Simulation summary

When BaNb$_2$O$_6$ (barium niobium oxide) (Pmma) is calculated with HSE, the calculated band-gap energy is 3.27 eV. In experiments on BaNb2O6 (C2221), the band gap is 3.84 eV (powder, diffuse reflectance).

When Hf$_2$MgN$_2$Se$_2$ (R$\bar{3}$m) is calculated with GGA-PBE, the calculated band-gap energy is 1.24 eV.

We ran r²SCAN on Ni$_2$SnSb (nickel tin antimonide) (P$\bar{6}$m2) and found that its calculated band-gap energy is 0.00 eV.

When stannite ZnCu$_2$GeS$_4$ is calculated with HSE, the calculated band-gap energy is 1.71 eV. Experiment gives ZnCu2GeS4 (I-42m) a band gap of 2.25 eV (stannite, 300 K, direct).